First-principles data

* Ta₂ScLuO₈ (No. 8), -2% strain applied along the [100] axis: PW91 CBM effective mass 0.94 m₀
* MnPTe₃ (No. 12): rev-vdW-DF2 calculated band gap 0.00 eV
* nickelous oxide (No. 225), biaxial ε_∥ = +2%, (001) plane: DFT (PBEsol) (remark: not the ground state) volume per atom 8.9 Å3/atom [expt.: unstrained NiO (Fm-3m): volume 9.08 Å³/atom (diffraction)]
* AlNbWN₃ (No. 190): vdW-DF-cx calculated band gap 0.00 eV
* Sn₂Ni₃Sb₂ (No. 12): DFT (PBEsol) (remark: doubtful: it includes the strain energy of another functional's geometry) ΔH_f -0.24 eV atom⁻¹
* V₂CN (No. 123), biaxial ε_∥ = -0.8%, (110) plane: GFN1-xTB (tight binding) strain energy per atom 1.031 meV per atom, average in-plane normal stress (+ tensile, − compressive) -3.414 GPa
* Ta₂GeC (No. 156): r2SCAN+SOC density of states at the Fermi energy 0.412 states/eV per atom, average v_F 4.142 10⁵ m/s
* SnPb₄Se₅ (No. 166): DFT (PBEsol) calculated band gap 0.00 eV
* WSSe, nanosheet, in-plane ε_xx = ε_yy = +0.8%: r2SCAN meta-GGA average nearest-neighbour interatomic distance 2.461 Å, thickness between the outermost atoms 3.205 Å, d_min(W–first shell) 2.424 Å, longest center-to-vertex distance in the W coordination polyhedron 2.534 Å
* anatase-type SnO2 (I41/amd), -3% uniaxial strain along [110]: rigid-ion Morse (force field) volume per atom 13.1 Å3/atom [expt.: unstrained SnO2 (P42/mnm): volume 11.91 Å³/atom (diffraction)]
* CuPt-type In₀.₅Al₀.₅P, -3.6% biaxial strain parallel to (0001), zero out-of-plane strain: PW91 calculated band gap 1.00 eV [expt.: In0.5Al0.5P (alloy, F-43m): smallest direct gap 2.61 eV (film, 6e+17 carriers per cm³, p-type cladding layer in laser structure, photoreflectance)]
* SrC₂N₂Se₂ (No. 15), -3.6% strain applied along the [001] axis: PBE+D3(BJ) (remark: doubtful) CBM effective mass 1.63 m₀
* ordered CdS₀.₂Te₀.₈ (No. 160): PET-MAD-S 1.6 (machine-learned potential) ΔH_f -0.60 eV atom⁻¹
* SnGeSi2O8 (P1): DFT (PBEsol) (remark: doubtful) directional harmonic mean hole mass ⟨1/m_h*⟩⁻¹ 5.182 m₀
* V₃O₄ (No. 227), +2.4% biaxial strain parallel to (001), zero out-of-plane strain: DFT (PBEsol) (remark: doubtful: the cells may be in different spin or electronic states, so their differences needn't come from the stated change) d_min(V–first shell) 1.934 Å
* tolbachite (CuCl2) (C2/m): r2SCAN meta-GGA total magnetic moment per atom 0.00 μB per atom
* Ge₂SiN₄ (No. 160), biaxial ε_∥ = +1.5%, (0001) plane: DFT (PBE) (remark: doubtful) strain energy per atom 7.939 meV per atom
* Co₄YB (No. 191): MACE-MPA-0 (machine-learned potential) ΔH_f -0.30 eV atom⁻¹
* Ga₃Re (No. 136): PET-OMat-S (machine-learned potential) ΔH_f -0.09 eV atom⁻¹
* ilmenite (FeTiO₃), biaxial ε_∥ = +2.4%, (0001) plane: DFT-LDA calculated band gap 0.00 eV
* Mg4TiSiO8 (P3m1): DFT (PBEsol) (remark: without LO-TO splitting) top zone-centre optical mode 914 cm-1
* TaTiN₂ (No. 141): PET-OMAD-S (machine-learned potential) lowest optical phonon frequency at Γ (imaginary shown as negative) -114.2 cm-1
* ZrHfSr₂N₄ (No. 12), +1.5% strain applied along the [100] axis: vdW-DF-C09 volume per atom 14.3 Å3/atom
* Cu₃VTi₂ (No. 156), same cell size and shape as Ti₂TaCu₃: DFT-LDA density of states within about 0.2 eV of the Fermi energy 1.131 states/eV per atom